Calculated properties

B1 Cr3 Fe2 (space group P4$_1$32, no. 213) by DFT-PBE → volume 11 Å³ per atom
Sr3Ru2O7 (space group I4/mmm) by DFT-PBE → volume 13 Å³ per atom [lab value: volume 12.96 Å³/atom (diffraction)]
C1 N2 Ti2 Zr1 (space group P3m1, no. 156), under uniaxial strain of -1% in the [1$\bar{1}$00] direction by DFT (r2SCAN) → volume 11 Å³ per atom
Cd5 S7 Se1 Zn3 (space group P3m1, no. 156) by Stillinger-Weber (force field) → volume 23 Å³ per atom
Ga2 S3 (space group Imm2, no. 44) by SCAN → volume 22 Å³ per atom [lab value: Ga2 S3 (Cc): volume 21.34 Å³/atom (294 K, diffraction)]
perovskite-type Mn4C (space group Pm-3m), -3% biaxial strain in the (111) plane by DFT-PBE (remark: doubtful) → volume 10 Å³ per atom
ZrTi6N7 (space group R-3m), -0.75% uniaxial strain along [1-100] by PET-OMAD-S (machine-learned potential) → volume 10 Å³ per atom
Ge9 Si1 (space group I$\bar{4}$m2, no. 119), -2.4% isotropic strain within the (001) plane by PET-OMat-S (machine-learned potential) → volume 23 Å³ per atom
La2 Sb2 Se1 Te1 (space group P2$_1$/m, no. 11), pressure: 3 GPa by DFT (r2SCAN) → volume 29 Å³ per atom
D019 V$_3$Sn, pressure: 8 GPa by DFT (r2SCAN) → volume 15 Å³ per atom [lab value: V3Sn (P63/mmc) at ambient pressure: volume 15.99 Å³/atom (diffraction)]
C5 Si3 (space group P$\bar{4}$3m, no. 215), -1.5% isotropic strain within the (001) plane by WC → volume 9 Å³ per atom
Co1 Mo2 S4 (space group C2/m, no. 12), +0.5% isotropic strain within the (001) plane by MACE-MPA-0 (machine-learned potential) → volume 15 Å³ per atom [lab value: unstrained Co1 Mo2 S4 (C2/m): volume 15.82 Å³/atom (diffraction)]